Computed values

| crystal | space group | method | volume [Å³ per atom] | observed |
|---|---|---|---|---|
| PON | Cc | r2SCAN meta-GGA | 11.6 | - |
| zinc germanium nitride (ZnGeN$_{2}$) | Pmc2$_{1}$ | r2SCAN meta-GGA | 11.3 | ZnGeN2 (Pna21): volume = 11.40 Å³/atom (diffraction) |
| fluorite-type BaBr2 | Fm-3m | r²SCAN+rVV10 | 37.5 | BaBr2 (Pnma): volume = 33.90 Å³/atom (diffraction) |
| CoU | I2$_{1}$3 | DFT (PBE) | 15.7 | volume = 16.05 Å³/atom (diffraction) |